According to GGA-PBEsol, cubic SrSnO3 (Pm-3m) has a cell volume per atom of 13.4 Å3/atom. Experiment gives SrSnO3 (Pnma) a volume of 13.07 Å³/atom (diffraction). At the GGA-PBEsol level, Ag4Cu3Al (Pmm2) (+3% biaxial strain in the (100) plane, other dimensions held) shows a density of states within about 0.2 eV of the Fermi energy of 0.302 states/eV per atom, a strain energy per atom of 20.58 meV/atom and an average in-plane normal stress (+ tensile, − compressive) of 7.231 GPa. According to GFN1-xTB (tight binding), zinc blende aluminum phosphide (F-43m) (ε_biax = +2.4% in the (110) plane) has a strain energy per atom of 10.49 meV/atom and an average in-plane normal stress (+ tensile, − compressive) of 3.179 GPa. At the GGA-PBEsol level, Rb2SnCl6 (rubidium hexachlorostannate) (Fm-3m) (at 1 GPa) shows a lowest optical phonon frequency at Γ (imaginary shown as negative) of 30.81 cm^-1. According to PBE+D3(BJ), In3GaTeSe3 (Pm) (ε_biax = -1.5% in the (001) plane) has a cell volume per atom of 28.9 Å3/atom. According to GGA-PBEsol, W2RuFe3 (Ama2) has a heat of formation of 0.01 eV per atom. At the GGA-PBEsol level, ordered Cd0.2Zn0.8S (R3m) shows a unit cell dimension a of 3.842 Å, a cell length c of 47.58 Å, a theoretical density of 4.377 g cm⁻³, a nearest-neighbor distance averaged over all atoms of 2.336 Å, a min. Cd–1NN distance of 2.467 Å and a longest Cd–X distance (X = first-shell neighbor) of 2.506 Å. At the GGA-PBEsol level, PbSnO2 (P4mm) shows a calculated E_gap of 0.64 eV. According to r2SCAN meta-GGA, Rb6ClBr5 (C2/m) (-0.5% biaxial strain in the (100) plane) has a direction-averaged hole mass m_h (harmonic mean) of 1.239 m_0, a strain energy per atom of 0.242 meV/atom and an average in-plane normal stress (+ tensile, − compressive) of -0.189 GPa. According to GGA-PBE, wurtzite AlAs (P63mc) (+3% biaxial strain in the (0001) plane) has a calculated E_gap of 1.07 eV. In experiments on unstrained AlAs (cubic, F-43m), the band gap is 2.16 eV (indirect). At the GGA-PBE level, BaSrTi2O6 (BST50) (Pm) (under biaxial strain of +2.4% in the (001) plane, other dimensions fixed) (remark: doubtful) shows a direction-averaged hole mass m_h (harmonic mean) of 1.317 m_0. According to GW (G₀W₀@PBE), GaAlPSb (R3m) has a calculated lowest direct bandgap of 0.953 eV.